Task: estimate the HSE06 result for Ga2AlNAs2 (P-3m1, No. 164).
Answer: electronic density of states near the Fermi level (within about 0.2 eV) 0.255 states/eV per atom

Q: What does HSE06+BSE give for β-MgMoO4 (C2/m) (+3% uniaxial strain along [100])?
A: The EB of the lowest-lying direct exciton is 2.333 eV and the n at 589 nm including e–h interaction is 1.919.
In the lab, unstrained MgMoO4 (C2/m) shows a refractive index of 1.82 (powder, at 589 nm, least principal value, grain immersion in white light).

Task: estimate the r2SCAN+rVV10 result for ordered SnZnTe0.5S0.5Se (P3m1, No. 156) (at 2 GPa).
Answer: calculated band gap 0.00 eV

Q: What does optPBE-vdW give for ZrTi2V6 (C2/m, No. 12) (at 10 GPa)?
A: The calculated band gap is 0.00 eV.

Task: estimate the r2SCAN+D3(BJ) result for InS (P-3m1, No. 164).
Answer: compression modulus 30 GPa

Task: estimate the PET-MAD-S 1.6+D3(BJ) (machine-learned potential) result for BaSrCaPbSe4 (P1, No. 1).
Answer: ΔHf -1.95 eV atom⁻¹

Q: What does r2SCAN give for WMnFeGa (P4_222, No. 93) (at 5 GPa)?
A: The electronic density of states near the Fermi level (within about 0.4 eV) is 0.400 states/eV per atom.

Task: estimate the r2SCAN result for AgZnIn2 (R-3m, No. 166) (-2.4% biaxial strain in the (0001) plane).
Answer: electronic density of states near the Fermi level (within about 0.2 eV) 0.303 states/eV per atom, average Fermi velocity 9.752 10⁵ m/s, E_strain 6.246 meV per atom and average in-plane stress (tensile positive) -2.240 GPa

Task: estimate the MACE-MPA-0 (machine-learned potential) result for Fe2Co (P-3m1, No. 164) (-1.2% biaxial strain in the (0001) plane).
Answer: cell volume per atom 11.5 Å3/atom

Task: estimate the PET-OMAD-S (machine-learned potential) result for ordered Hf0.5Zr0.5Ta0.5Nb0.5Sn (Ama2, No. 40).
Answer: ΔHf -0.39 eV atom⁻¹

Q: What does PBEsol give for BaSrCa2Bi2O (I4mm, No. 107) (on the lattice of BaSrCa2Sb2O)?
A: The hole effective mass (harmonic mean over directions) is 0.142 m0.

Q: What does HSEsol+SOC give for ordered Hf0.5Zr1.5PbAs (P3m1, No. 156)?
A: The electronic density of states near the Fermi level (within about 0.4 eV) is 0.594 states/eV per atom.

Task: estimate the HSE06 result for SnHfSSe3 (Pm, No. 6).
Answer: calculated minimum direct energy gap 1.343 eV

Task: estimate the r2SCAN result for La2Nb2SiO9 (C2/m, No. 12).
Answer: mean distance between the niobium site and the 6 closest atoms 2.080 Å

Task: estimate the PET-MAD-S 1.6 (machine-learned potential) result for Nb5Sn (Cmmm, No. 65).
Answer: min. optical phonon freq. at Γ (imag. as negative) 84.88 1/cm

Q: What does PET-OMAD-S (machine-learned potential) give for La4IrSeS2 (P2/m, No. 10)?
A: The compression modulus is 82 GPa.

Q: What does WC give for BaSr2CdTe4 (P2/m)?
A: The ΔHf is -1.36 eV atom⁻¹.

Task: estimate the LDA result for cubic perovskite BaFeO3 (+1.2% uniaxial strain along [001]).
Answer: magnetization M 0.70 μB per atom
As measured, unstrained BaFeO3 (cubic perovskite, Pm-3m) has a saturation moment per atom of 0.7 μB (powder, in a saturating field, magnetisation).

Q: What does PBEsol give for V3Rh3Co2 (Immm, No. 71) (at 12 GPa)?
A: The electronic density of states near the Fermi level (within about 0.2 eV) is 1.102 states/eV per atom, the spin polarization around the Fermi energy is -0.13 % and the largest atomic spin magnetic moment is 0.266 Bohr magnetons.

Q: What does r2SCAN+SOC give for In5BAs4Sb2 (P3m1, No. 156)?
A: The calculated band gap is 0.00 eV.

Task: estimate the PBEsol+SOC result for U3RuRh2Sn3 (P-6) (+1.5% biaxial strain in the (0001) plane, other dimensions held).
Answer: magnetization M 0.53 μB per atom

Q: What does r2SCAN give for Au2ZnGa3 (P-4m2, No. 115)?
A: The electronic density of states near the Fermi level (within about 0.4 eV) is 0.323 states/eV per atom.

Q: What does r2SCAN+rVV10 give for ScPd6Si2 (P-62m, No. 189)?
A: The cell volume per atom is 14.7 Å3/atom.

Q: What does r2SCAN+D3(BJ) give for ordered HfSe1.75Te0.25 (P3m1, No. 156) (-3% biaxial strain in the (0001) plane)?
A: The calculated band gap is 0.00 eV.

Task: estimate the SevenNet-0+D3(BJ) (machine-learned potential) result for In3Ga4P3Sb4 (R3m, No. 160).
Answer: cell volume per atom 27.2 Å3/atom

Q: What does PBEsol give for CuNbO3 (R-3, No. 148)?
A: The me* is 2.41 m0.

Q: What does LDA give for KBaBi (F-43m, No. 216)?
A: The ΔHf is -0.72 eV atom⁻¹.

Task: estimate the r2SCAN result for MoCo4Cu (I422, No. 97) (remark: doubtful: two programs disagree under PBEsol).
Answer: real refractive index (589 nm) 4.019, extinction coefficient at 589 nm 3.926 and extinction coefficient at 193 nm 2.302

Task: estimate the r2SCAN+D3(BJ) result for Pd3SeS3Te2 (P3m1, No. 156).
Answer: electronic density of states near the Fermi level (within about 0.2 eV) 0.443 states/eV per atom

Q: What does PBEsol give for YTaIr2Sb2 (Pmn21)?
A: The ΔHf is -0.74 eV atom⁻¹.

Task: estimate the MACE-MPA-0 (machine-learned potential) result for BePbN2 (I-42d, No. 122).
Answer: Hill-averaged shear modulus GH 70.43 GPa, E_Hill 183.7 GPa, second-order elastic constant C11 230.7 GPa, second-order elastic constant C12 127.1 GPa, second-order elastic constant C13 123.2 GPa and second-order elastic constant C33 200.9 GPa

Task: estimate the HISS result for LaGe (Cmcm, No. 63).
Answer: calculated band gap 0.00 eV
Experimentally, LaGe (Pnma) has a band gap of 0 eV (metallic, no gap).